First-principles data

| crystal | symmetry | system | theory | remark | result | expt. |
|---|---|---|---|---|---|---|
| BaCaTi2O6 | P4/mmm, tetragonal | - | LDA | - | volume 11.7 Å³/atom | - |
| Y2InGaO6 | P-6m2, hexagonal | - | PBEsol | - | density 5.775 g/cm³; mean distance to the nearest neighbour 2.059 Å; lattice constant a 3.590 Å; lattice constant c 11.81 Å; mean distance from the Y site to its 6 nearest neighbours 2.285 Å | - |
| Na3TaNb2O9 | P-3m1 | +3% biaxial strain in the (0001) plane | PBE | - | strain normal to the (0001) plane -2.644 % | - |
| Cd2MnO4 | Fmmm | on the lattice of Pb2MnO4 | PBEsol | - | largest spin moment on one atom 2.591 μB | - |
| W5Re12Fe12 | I-43m, cubic | - | PBE | - | largest spin moment on one atom 1.860 μB | - |
| Ag2Cl3 | R-3c, rhombohedral | - | LDA | - | lattice constant a 6.434 Å; lattice constant c 17.50 Å; density 5.116 g/cm³; mean distance to the nearest neighbour 2.552 Å | - |
| GeSiC2 | R3m, rhombohedral | - | SevenNet-l3i5 (machine-learned potential) | - | shear modulus (Hill average) 123.3 GPa; Young's modulus (Hill average) 307.4 GPa; elastic constant C11 408.6 GPa; elastic constant C12 126.2 GPa; elastic constant C13 77.74 GPa; elastic constant C33 435.7 GPa | - |
| ε-FeSi | P213 | +2% biaxial strain in the (111) plane, other dimensions held | LDA (VWN) | doubtful: the gap is so narrow that the bands may be crossed or inverted | calculated smallest direct gap 0.131 eV | unstrained FeSi (P213): smallest direct gap 0.08 eV (single crystal, 4.2 K, infrared reflectivity and THz spectroscopy) |